Calculated properties

* ZrNbN<sub>2</sub> in No. 123: DFT (r2SCAN) DOS within ~0.2 eV of E<sub>F</sub> 0.445 states/eV per atom
* Sr<sub>2</sub>TiTaO<sub>6</sub> in No. 123: WC DOS within ~0.2 eV of E<sub>F</sub> 0.203 states/eV per atom
* V2SiN in P4/mmm: TPSS (remark: not the ground state) DOS within ~0.2 eV of E<sub>F</sub> 0.955 states/eV per atom, Fermi-surface average of v<sub>F</sub> 3.147 10⁵ m/s, spin polarisation near the Fermi level 17.27 %, max. atomic spin moment m<sub>s</sub> 0.830 Bohr magnetons
* MoSi3C4 in P3m1: r2SCAN+rVV10 DOS within ~0.2 eV of E<sub>F</sub> 0.162 states/eV per atom
* Mg<sub>3</sub>CuO<sub>4</sub> in No. 12: vdW-DF-C09 DOS within ~0.2 eV of E<sub>F</sub> 0.355 states/eV per atom, spin polarisation near the Fermi level -96.73 %, max. atomic spin moment m<sub>s</sub> 0.556 Bohr magnetons
* YZrFe<sub>4</sub> in No. 216: DFT (PBE) DOS within ~0.2 eV of E<sub>F</sub> 0.728 states/eV per atom, spin polarisation near the Fermi level 14.66 %, max. atomic spin moment m<sub>s</sub> 1.833 Bohr magnetons
* Nb: DFT (PBEsol) DOS within ~0.2 eV of E<sub>F</sub> 1.488 states/eV per atom, Fermi-surface average of v<sub>F</sub> 5.719 10⁵ m/s
* MoWAl in No. 107, at the lattice parameters of MoCrAl: LAK DOS within ~0.2 eV of E<sub>F</sub> 0.787 states/eV per atom, Fermi-surface average of v<sub>F</sub> 3.491 10⁵ m/s
* Ni<sub>2</sub>NH in No. 115, at a pressure of 4 GPa: DFT (PBE) (remark: doubtful) DOS within ~0.2 eV of E<sub>F</sub> 0.300 states/eV per atom
* CaF2-type NiSi<sub>2</sub>: DFT (LDA) DOS within ~0.2 eV of E<sub>F</sub> 0.301 states/eV per atom, Fermi-surface average of v<sub>F</sub> 6.972 10⁵ m/s
* IrNiSi<sub>2</sub> in No. 31: DFT (LDA) DOS within ~0.2 eV of E<sub>F</sub> 0.165 states/eV per atom
* MnFePtNi5 in Immm, -1% uniaxial strain along [001]: DFT (PBEsol) DOS within ~0.2 eV of E<sub>F</sub> 0.802 states/eV per atom, spin polarisation near the Fermi level -31.67 %, max. atomic spin moment m<sub>s</sub> 3.233 Bohr magnetons, E<sub>strained</sub> − E<sub>unstrained</sub> 0.712 meV/atom, tension-positive uniaxial stress -1.833 GPa
* Mn2Fe2PdNi3 in Pmmm, -0.75% uniaxial strain along [010]: DFT (PBE) DOS within ~0.2 eV of E<sub>F</sub> 1.079 states/eV per atom, spin polarisation near the Fermi level -50.36 %, max. atomic spin moment m<sub>s</sub> 3.371 Bohr magnetons, E<sub>strained</sub> − E<sub>unstrained</sub> 0.222 meV/atom, tension-positive uniaxial stress -0.698 GPa
* AuGaSeTe in No. 160, +1% (0001) biaxial strain: TPSS DOS within ~0.2 eV of E<sub>F</sub> 0.177 states/eV per atom, Fermi-surface average of v<sub>F</sub> 3.774 10⁵ m/s
* HfNiGeSi in No. 31, -2.4% (010) biaxial strain: DFT (PBEsol) DOS within ~0.2 eV of E<sub>F</sub> 0.251 states/eV per atom, E<sub>strained</sub> − E<sub>unstrained</sub> 12.04 meV/atom, mean in-plane stress (negative in compression) -5.460 GPa
* B2 AuMn in No. 221: DFT (PBE) (remark: not the ground state) DOS within ~0.2 eV of E<sub>F</sub> 0.570 states/eV per atom, Fermi-surface average of v<sub>F</sub> 6.625 10⁵ m/s, spin polarisation near the Fermi level -45.67 %, max. atomic spin moment m<sub>s</sub> 3.933 Bohr magnetons; vs observed: AuMn (body-centred tetragonal, c/a < 1, P4/mmm): ordered moment = 4.2 μB (for Mn)
* AgAl<sub>3</sub> in No. 12, P-1 symmetry prior to optimization: PBE+D3(BJ) DOS within ~0.2 eV of E<sub>F</sub> 0.368 states/eV per atom
* Au<sub>4</sub>CuIn<sub>2</sub>Sn in No. 25: LDA (VWN) DOS within ~0.2 eV of E<sub>F</sub> 0.344 states/eV per atom
* Ni<sub>2</sub>Cu<sub>3</sub> in No. 12: SCAN (remark: doubtful) DOS within ~0.2 eV of E<sub>F</sub> 0.726 states/eV per atom
* TiNbAlC in No. 164, uniaxial [0001] strain of +3.6%, laterally clamped: DFT (r2SCAN) DOS within ~0.2 eV of E<sub>F</sub> 0.287 states/eV per atom, E<sub>strained</sub> − E<sub>unstrained</sub> 16.16 meV/atom, tension-positive uniaxial stress 9.921 GPa
* NiPt in No. 166: DFT (LDA) DOS within ~0.2 eV of E<sub>F</sub> 1.643 states/eV per atom, Fermi-surface average of v<sub>F</sub> 3.092 10⁵ m/s, spin polarisation near the Fermi level -65.27 %, max. atomic spin moment m<sub>s</sub> 0.759 Bohr magnetons; vs observed: Ni0.5Pt0.5 (alloy, Fm-3m): ordered moment = 0.28 μB (for Ni, magnetic diffuse neutron scattering)
* Co<sub>2</sub>Fe in No. 139: DFT (LDA) DOS within ~0.2 eV of E<sub>F</sub> 0.817 states/eV per atom, Fermi-surface average of v<sub>F</sub> 3.667 10⁵ m/s, spin polarisation near the Fermi level -52.92 %, max. atomic spin moment m<sub>s</sub> 2.549 Bohr magnetons
* Mn<sub>2</sub>NiS<sub>2</sub>Se in No. 156: revPBE (remark: doubtful) DOS within ~0.2 eV of E<sub>F</sub> 0.426 states/eV per atom, spin polarisation near the Fermi level 30.37 %, max. atomic spin moment m<sub>s</sub> 4.009 Bohr magnetons
* tetrataenite (FeNi): WC DOS within ~0.2 eV of E<sub>F</sub> 0.643 states/eV per atom, Fermi-surface average of v<sub>F</sub> 4.498 10⁵ m/s, spin polarisation near the Fermi level -24.44 %, max. atomic spin moment m<sub>s</sub> 2.517 Bohr magnetons; vs observed: Fe0.5Ni0.5 (alloy, Fm-3m): ordered moment = 2.6 μB (for Fe, neutron diffraction and magnetometry)